Computed values

monoclinic TiGeSi (C2/c), (0 0 1) surface, 10.8 Å film | DFT (LDA) | theoretical band gap Eg 0.00 eV
ferroelectric orthorhombic zirconia | DFT-HSE06 | theoretical band gap Eg 5.56 eV [measured: ZrO2 (phase not stated): band gap 5.8 eV (indirect)]
orthorhombic WIrO4 (Cmmm), (0 1 0) surface, 10.0 Å film | DFT-PBEsol | theoretical band gap Eg 0.00 eV
tetragonal ordered Zr0.5Ti0.5N (P4/mmm), (1 1 0) surface, 4.4 Å film | DFT-PBE | theoretical band gap Eg 0.00 eV
LaIn3 (Pm-3m), (111) surface, 8.2 Å film | DFT (LDA) | theoretical band gap Eg 0.00 eV [measured: bulk LaIn3 (AuCu3 type, Pm-3m): band gap 0 eV (a metal, no gap)]
orthorhombic HfTaNbC3 (Imm2), (0 1 0) surface, 9.0 Å film | DFT-PBEsol | theoretical band gap Eg 0.00 eV
monoclinic HfSnS4 (P2/m), 2D sheet, 1 layer | DFT-HSE06 | theoretical band gap Eg 1.16 eV
α-ThSi2-type lanthanum disilicide, (1 0 0) surface, 4.3 Å film | DFT-PBEsol | theoretical band gap Eg 0.00 eV [measured: bulk LaSi2 (I41/amd): band gap 0 eV (a metal, no gap)]
orthorhombic ZrTaMo (Cmmm), (0 1 0) surface, 6.9 Å film | DFT-PBE | theoretical band gap Eg 0.00 eV
BSb (F-43m), (110) surface, 5.6 Å film | RPBE | theoretical band gap Eg 0.00 eV
monoclinic Cu2GeS3 (Cc), (010) surface, 5.7 Å film | r2SCAN+D3(BJ)-ATM (remark: doubtful: so small a gap may close between the k-points) | theoretical band gap Eg 0.04 eV [measured: bulk Cu2GeS3 (Cc): band gap 1.59 eV (exciton photoluminescence)]
SbGe2 (P2) | DFT-r2SCAN | theoretical band gap Eg 0.00 eV
cubic BAs (F-43m) | HSE06@PBE | theoretical band gap Eg 1.83 eV [measured: band gap 1.81 eV (cubic)]
wurtzite aluminum nitride, (10-10) surface, 5.4 Å film | PBE+D3(BJ) | theoretical band gap Eg 2.53 eV [measured: bulk AlN (wurtzite, P63mc): band gap 6.28 eV (300 K)]
germanium telluride (GeTe), (11-20) thin film, about 13 Å thick, with Pb for the outermost Ge | DFT-PBE | theoretical band gap Eg 0.47 eV
TaWGe4 (Cmmm), (100) surface, 4.7 Å film | WC | theoretical band gap Eg 0.00 eV
orthorhombic Cs2Se3 (Cmc21) | PBE0@PBE | theoretical band gap Eg 2.28 eV
scheelite-type silver perrhenate | DFT-r2SCAN | theoretical band gap Eg 2.06 eV
orthorhombic ScTaGe4 (F222) | DFT-PBE | theoretical band gap Eg 0.00 eV
Ba3SrS6 (Imm2) | DFT-HSE06 | theoretical band gap Eg 2.40 eV
monoclinic ordered GeS0.75Se1.25 (C2), (1 0 0) surface, 5.1 Å film | DFT-PBEsol | theoretical band gap Eg 1.25 eV
Heusler LiAg2In (Fm-3m) | DFT-PBEsol | theoretical band gap Eg 0.00 eV
rhombohedral Bi2Se3 (R-3m) | PBEsol+D3(BJ) (remark: doubtful: the gap is so narrow that the bands may be crossed or inverted) | theoretical band gap Eg 0.06 eV [measured: band gap 0.28 eV (tetradymite type)]
GeSi2N4 (P21/m), (010) surface, 5.9 Å film | HSE06@PBE | theoretical band gap Eg 2.96 eV